Simulation summary

Lu3O8 (#189) (at the lattice parameters of U3O8) was studied in DFT (r2SCAN), where its lowest optical phonon at the zone centre (negative if imaginary) equals -180.7 cm⁻¹. Within SevenNet-0 (machine-learned potential), C3Nb4TaV (#8) is found to have a shear modulus (Hill average) of 67.11 GPa, a Young's modulus (Hill average) of 181.9 GPa, a Poisson's ratio (Hill average) of 0.355, a longitudinal speed of sound in a polycrystal of 5.939 km/s, a transverse speed of sound in a polycrystal of 2.814 km/s and an elastic Debye temperature of 391.8 K. As measured, Co2N (Pnnm) has a volume of 9.52 Å³/atom (diffraction). Within DFT (r2SCAN), Co2N (#60) is found to have a volume of 8.9 Å³/atom. CuAg4Zn4 (I4/mmm) (on the lattice of AuAg4Zn4) was studied in DFT-PBEsol, where its calculated band gap equals 0.00 eV.